Calculated properties

[r2SCAN] ordered Cd0.2Zn0.8O (Immm), +4.5% strain along the [010] axis, no transverse cell relaxation: calculated direct gap E_g,dir = 0.683 eV
[HSE06] HfRuFeGe (F-43m): calculated direct gap E_g,dir = 1.309 eV
[LDA] C2H7N3O2 (P-1), at 2 GPa: calculated direct gap E_g,dir = 3.491 eV
[HSE06] NaLiGeTeO6 (R3): calculated direct gap E_g,dir = 5.392 eV, direction-averaged hole mass m_h (harmonic mean) = 4.578 m0
[HSE06] K2TeI6 (I4/m): calculated direct gap E_g,dir = 2.511 eV
[GW (G0W0 from PBEsol)] Cd3Zn2Se3Te2 (Cm): calculated direct gap E_g,dir = 1.147 eV
[r2SCAN0] rhombohedral bismuth iron oxide, under +1.8% shear between [1-100] and [11-20]: calculated direct gap E_g,dir = 4.783 eV, maximum site-projected spin moment = 4.154 Bohr magnetons; vs experimental value: BiFeO3 (R3c): ordered moment 3.9 μB (for Fe, give or take 0.2, including the spin that spreads onto neighbouring oxygen, at 5 K, by inelastic neutron scattering, on a single crystal)
[r2SCAN] BeAg2SnTe4 (Ama2) (remark: doubtful: the gap is so narrow that the bands may be crossed or inverted): calculated direct gap E_g,dir = 0.199 eV
[RS-DDH] C10H24P2O4 (C2/m), under uniaxial strain of +2% in the [001] direction: calculated direct gap E_g,dir = 7.109 eV
[MN15-L] CsTlIn2Cl4 (P2/m): calculated direct gap E_g,dir = 2.160 eV
[rev-vdW-DF2] TeSe3O8 (Pm), +2% uniaxial strain along [010], other dimensions held: calculated direct gap E_g,dir = 3.351 eV
[HSE06] β-TaNO (P2_1/c): calculated direct gap E_g,dir = 3.392 eV; vs experimental value: smallest direct gap 2.67 eV (powder, optical)
[r2SCAN0] CAuClSe (Cmcm), -1.5% equibiaxial strain in (010): calculated direct gap E_g,dir = 3.865 eV
[HSE06] BaBi2S4 (Cmcm): calculated direct gap E_g,dir = 1.514 eV, median photon energy of the optical transitions = 4.074 eV
[r2SCANh] C32H34N2O2Se2 (P-1): calculated direct gap E_g,dir = 1.458 eV
[PBEsol] InGaAl8As4P6 (Pm): calculated direct gap E_g,dir = 1.272 eV
[rSCAN] 51R-carborundum (R3m): calculated direct gap E_g,dir = 3.553 eV; vs experimental value: SiC (3C, F-43m): smallest direct gap 6.0 eV (298 K)
[DD-r2SCANH] C14H16N2O6 (P-1), under an applied pressure of 4 GPa: calculated direct gap E_g,dir = 3.182 eV
[TASK] SiTe (Cmc21), +0.75% uniaxial strain along [001]: calculated direct gap E_g,dir = 1.339 eV
[r2SCANh] TiO2 (P63/mmc), at 6 GPa: calculated direct gap E_g,dir = 4.925 eV; vs experimental value: TiO2 (anatase, I41/amd) at ambient pressure: smallest direct gap 3.5 eV
[HSE06] PbGeSeO6 (P312), under uniaxial strain of -1.5% in the [0001] direction: calculated direct gap E_g,dir = 3.641 eV, elastic strain energy = 1.365 meV per atom, stress along the uniaxial loading direction (positive for tension) = -2.044 GPa
[DD-RSH-CAM] Cs4BiAsO5 (Cm), lattice fixed to that of Cs4BiSbO5: calculated direct gap E_g,dir = 4.898 eV, median photon energy of the optical transitions = 11.00 eV
[GW (G0W0 from r2SCAN)] Pb3MgS4 (Cmmm): calculated direct gap E_g,dir = 0.987 eV, median photon energy of the optical transitions = 4.173 eV
[HSE06] Pb2Hg4SSe5 (P3m1): calculated direct gap E_g,dir = 0.582 eV
[r2SCAN] Sc2GeO4 (Fd-3m): calculated direct gap E_g,dir = 2.788 eV
[HSE06+D3] Rn (P6_3/mmc): calculated direct gap E_g,dir = 6.071 eV, direction-averaged hole mass m_h (harmonic mean) = 1.697 m0
[M05] YGeNO2 (Imma): calculated direct gap E_g,dir = 3.764 eV
[DD-r2SCANH] CaSrZr2O6 (I-42m), under an applied pressure of 4 GPa: calculated direct gap E_g,dir = 6.231 eV
[LDA] Ge6SnSi3C6 (Pm): calculated direct gap E_g,dir = 0.364 eV
[HLE16] LuBiC3N6 (R3): calculated direct gap E_g,dir = 3.597 eV
[vdW-DF-cx] TiSn3SSe7 (P3m1), +1.5% equibiaxial strain in (0001) (remark: doubtful: the gap is so narrow that the bands may be crossed or inverted): calculated direct gap E_g,dir = 0.249 eV
[rev-vdW-DF2] CH3Cl (P2_1/c): calculated direct gap E_g,dir = 5.266 eV